{"formula": "BaSrNbTiO6", "sg": "Pmmm", "xc": "MACE-MPA-0 (machine-learned potential)", "volume [A^3/atom]": 13}
{"formula": "PbSn", "sg": "I-4m2", "case": "at 1 gigapascals", "xc": "PBE", "volume [A^3/atom]": 30}
{"formula": "Pt", "sg": "Fm-3m", "xc": "PBE", "volume [A^3/atom]": 16, "observed": "volume 15.08 Å³/atom (diffraction)"}
{"formula": "In4GaAl2P7", "sg": "R3m", "xc": "SCAN", "remark": "doubtful: the cell isn't fully relaxed", "volume [A^3/atom]": 23}
{"formula": "ScAg3C", "sg": "Pm-3m", "xc": "PBEsol", "volume [A^3/atom]": 16}
{"formula": "Ta2VN3", "sg": "P-6", "xc": "revPBE", "volume [A^3/atom]": 11}
{"formula": "GeBi2Se2Te2", "sg": "Imm2", "xc": "PET-OMat-S (machine-learned potential)", "volume [A^3/atom]": 32}
{"formula": "ThCN", "sg": "C2/m", "case": "(100)-plane biaxial strain: -2%", "xc": "r²SCAN", "volume [A^3/atom]": 17}
{"formula": "Sr2CuCl4I2", "sg": "I4/mmm", "case": "at 4.5 gigapascals", "xc": "rVV10", "volume [A^3/atom]": 28}
{"formula": "MnSe2", "sg": "Pa-3", "xc": "LAK", "remark": "doubtful", "volume [A^3/atom]": 24}
{"formula": "GdCrTeO6", "sg": "P-31c", "xc": "PBE+U", "volume [A^3/atom]": 13}
{"formula": "ordered In0.25Ga0.75Te", "sg": "P3m1", "case": "(0001)-plane biaxial strain: +2%", "xc": "PBE+D3(BJ)", "volume [A^3/atom]": 32}